Simulation summary

AlN (space group Fm-3m), -3.6% biaxial strain parallel to (001), zero out-of-plane strain by AM05 => calculated smallest direct gap 6.617 eV; vs experimental value: AlN (F-43m): smallest direct gap 5.93 eV (film, spectroscopic ellipsometry)
Au3InSnBi (space group R3), +1.8% shear strain between [11-20] and [1-100] by r²SCAN => density of states within about 0.2 eV of the Fermi level 0.397 states/eV per atom, energy relative to the unstrained cell 0.167 meV/atom, shear stress 0.123 GPa
Ba<sub>4</sub>BiOP (space group I4mm), +2.25% shear deformation between [100] and [001] by r²SCAN => energy relative to the unstrained cell 0.911 meV/atom, shear stress 0.368 GPa
K3H3BrCl2I3 (space group P1) by r²SCAN => static permittivity 5.1